| Crystal | Space group | System | Functional | Remark | Result | lab value |
|---|---|---|---|---|---|---|
| CsHI₂ | I4/mcm | - | OFR2 | - | mean atomic volume 40.1 Å³ per atom | - |
| Pb4SSeTe2 | P2/m | - | HSE06 | - | mean atomic volume 31.1 Å³ per atom | - |
| BeCd₄S₅ | I4̄ | +0.75% biaxial strain in the (001) plane | r2SCAN | - | mean atomic volume 22.8 Å³ per atom | - |
| 33R-SiC | - | +1.2% biaxial strain in the (10-10) plane | Vashishta (force field) | - | mean atomic volume 10.5 Å³ per atom | unstrained SiC (P3m1): volume = 10.35 Å³/atom (diffraction) |
| HfZrV₆Ge₄ | Amm2 | - | r2SCAN | - | a 5.124 Å; cell parameter along the b axis 5.119 Å; unit-cell parameter c 14.06 Å; crystal density 7.796 g/cc; mean NN distance 2.591 Å; shortest V–X distance (X in the first shell) 2.554 Å | - |
| VInF₃ | Pm3̄m | - | PBEsol | - | magnetic moment 0.00 μ_B/atom | - |
| TaRh₅ | Cmmm | - | MACE-MPA-0 (machine-learned potential) | - | mean atomic volume 14.7 Å³ per atom | - |
| ZrPtS₄ | P2/m | - | HSE06+D3 | - | a 5.907 Å; cell parameter along the b axis 3.598 Å; unit-cell parameter c 5.914 Å; crystal density 5.479 g/cc; mean NN distance 2.432 Å | - |
| XeF4 | I4/m | at 8 GPa | DD-r2SCANH | - | theoretical lowest direct band-gap energy E_dir 6.670 eV | - |
| SbNO | I212121 | - | PBEsol | - | conduction-band effective mass 0.44 m0 | - |
| Pb₂FeTaO₆ | Pmm2 | - | PBEsol | not the ground state | mean atomic volume 12.6 Å³ per atom | - |
| Sb2Ga2Se3Te3 | P2/m | +1.8% shear strain between [010] and [100] | r2SCAN+D3(BJ) | - | mean NN distance 2.692 Å; shortest Ga–X distance (X in the first shell) 2.538 Å; longest Ga bond length in the first coordination shell 3.001 Å | - |
| GdAuOSe | P4/nmm | - | WC | - | conduction-band effective mass 0.12 m0 | - |
| In4TeSeS2 | P1 | - | rev-vdW-DF2 | - | theoretical energy gap 0.39 eV | - |
| Sc4RhCu2Pb | R-3m | - | vdW-DF3-opt2 | doubtful: it includes the strain energy of another functional's geometry | formation energy per atom -0.50 eV per atom | - |
| ScInS₃ | P2/m | - | HSE06 | - | mean atomic volume 28.8 Å³ per atom | - |